Calculated properties

formula, space group, system, measured, method, remark, result
tetragonal NiIrCu6, #123, -, -, HSEsol, -, "near-Fermi-level density of states (DOS, window half-width ≈ 0.2 eV) 0.411 states/eV per atom"
trigonal Mo3Co2NiSi3, #156, uniaxial strain ∥ [1-100]: +1%, -, HISS, -, "near-Fermi-level density of states (DOS, window half-width ≈ 0.2 eV) 0.441 states/eV per atom; strain energy 0.726 meV per atom; tension-positive uniaxial stress 1.634 GPa"
tetragonal TiRuAl5, #123, "-3% (001) biaxial strain, out-of-plane dimension fixed", -, rMS-RPBEl, -, "near-Fermi-level density of states (DOS, window half-width ≈ 0.2 eV) 0.362 states/eV per atom; strain energy 26.24 meV per atom; average in-plane normal stress (+ tensile, − compressive) -9.027 GPa"
tetragonal La2Ir3PdSi4, #115, -, -, PBEsol+U, -, "near-Fermi-level density of states (DOS, window half-width ≈ 0.2 eV) 0.610 states/eV per atom"
Sr2Ni6Sn, C2/m, "+1% uniaxial strain along [100], other dimensions held", -, HSE, -, "near-Fermi-level density of states (DOS, window half-width ≈ 0.2 eV) 0.299 states/eV per atom; strain energy 0.620 meV per atom; tension-positive uniaxial stress 1.113 GPa"
Mg7Li, P-6m2, -, -, LAK, -, "near-Fermi-level density of states (DOS, window half-width ≈ 0.2 eV) 0.316 states/eV per atom"
orthorhombic IrCo5Ag2, #38, -, -, r²SCAN, -, "near-Fermi-level density of states (DOS, window half-width ≈ 0.2 eV) 0.694 states/eV per atom; spin polarization near EF -63.91 %; largest local magnetic moment (spin contribution) 2.105 μ_B"
orthorhombic TiNbCo3Al3, #25, cell parameters taken from TiNbRu3Al3, -, GGA-PBEsol, -, "near-Fermi-level density of states (DOS, window half-width ≈ 0.2 eV) 0.956 states/eV per atom; spin polarization near EF -15.04 %; largest local magnetic moment (spin contribution) 0.984 μ_B"
AlB2-type chromium diboride, #191, +1% equibiaxial strain in (0001), "CrB2 (P6/mmm): ordered moment 0.5 μB (for Cr, in a cycloidal order, by neutron scattering, on a very thin sample)", LDA, -, "near-Fermi-level density of states (DOS, window half-width ≈ 0.2 eV) 0.862 states/eV per atom; average vF 2.830 10⁵ m/s; largest local magnetic moment (spin contribution) 0.000 μ_B"
hexagonal Pd2InTe, #187, -, -, BLYP, -, "near-Fermi-level density of states (DOS, window half-width ≈ 0.2 eV) 0.585 states/eV per atom; average vF 4.439 10⁵ m/s; isotropic shear modulus μ (Hill approximation) 23.11 GPa; Young's modulus (Voigt–Reuss–Hill average) 63.01 GPa; elastic modulus C11 100.0 GPa; elastic modulus C12 68.75 GPa"
tetragonal RhGa2, #123, -, -, vdW-DF3-opt2, -, "near-Fermi-level density of states (DOS, window half-width ≈ 0.2 eV) 0.539 states/eV per atom; average vF 5.940 10⁵ m/s"
tetragonal Sc2AuAl, #123, cell parameters taken from Sc2AuIn, -, HSE, -, "near-Fermi-level density of states (DOS, window half-width ≈ 0.2 eV) 0.474 states/eV per atom; average vF 5.127 10⁵ m/s"
trigonal Pb2H3Br, #164, -, -, revTPSS, -, "near-Fermi-level density of states (DOS, window half-width ≈ 0.2 eV) 0.015 states/eV per atom"
ZrTa2Al4, I4/mmm, -, -, SG4, -, "near-Fermi-level density of states (DOS, window half-width ≈ 0.2 eV) 0.320 states/eV per atom"
A15 niobium-tin, #223, +1% equibiaxial strain in (001), -, r²SCAN, -, "near-Fermi-level density of states (DOS, window half-width ≈ 0.2 eV) 1.252 states/eV per atom; average in-plane normal stress (+ tensile, − compressive) 1.673 GPa"
orthorhombic TaMoRuCo4Rh, #38, uniaxial strain ∥ [100]: +3%, -, r2SCAN+rVV10+SOC, -, "near-Fermi-level density of states (DOS, window half-width ≈ 0.2 eV) 0.734 states/eV per atom"
orthorhombic Zr3Nb3Ir2, #25, "+1.12% shear, axes [100] and [001]", -, r2SCAN+rVV10+SOC, -, "near-Fermi-level density of states (DOS, window half-width ≈ 0.2 eV) 0.797 states/eV per atom"
RbZrBr3, P63/mmc, on the lattice of RbTiBr3, -, rev-vdW-DF2, -, "near-Fermi-level density of states (DOS, window half-width ≈ 0.2 eV) 0.565 states/eV per atom"
orthorhombic Ni3AgCu2Al2, #47, -, -, GGA-PBEsol, -, "near-Fermi-level density of states (DOS, window half-width ≈ 0.2 eV) 0.359 states/eV per atom; isotropic shear modulus μ (Hill approximation) 73.11 GPa; Young's modulus (Voigt–Reuss–Hill average) 191.9 GPa; Voigt-Reuss-Hill Poisson ratio ν_VRH 0.313; polycrystalline P-wave velocity 5.784 km/s; polycrystalline transverse sound velocity 3.020 km/s"
tetragonal Ti2ZrCo3, #123, cell parameters taken from Hf2ZrCo3, -, vdW-DF-cx, -, "near-Fermi-level density of states (DOS, window half-width ≈ 0.2 eV) 1.156 states/eV per atom; spin polarization near EF -13.29 %; largest local magnetic moment (spin contribution) 0.758 μ_B"
Mn4Pd5, I4/mmm, -, -, GGA-PBEsol, not the ground state, "near-Fermi-level density of states (DOS, window half-width ≈ 0.2 eV) 0.510 states/eV per atom; spin polarization near EF -35.69 %; largest local magnetic moment (spin contribution) 3.876 μ_B"
YAuGa, C2/m, -, -, PBEsol+SOC, -, "near-Fermi-level density of states (DOS, window half-width ≈ 0.2 eV) 0.420 states/eV per atom"
monoclinic Ag4Sn, #12, "+3.6% (100) biaxial strain, out-of-plane dimension fixed", -, GGA-PBEsol, -, "near-Fermi-level density of states (DOS, window half-width ≈ 0.2 eV) 0.276 states/eV per atom; strain energy 28.34 meV per atom; average in-plane normal stress (+ tensile, − compressive) 6.393 GPa"
orthorhombic Ga2AlN2As, #44, -, -, HSE, -, "near-Fermi-level density of states (DOS, window half-width ≈ 0.2 eV) 0.038 states/eV per atom"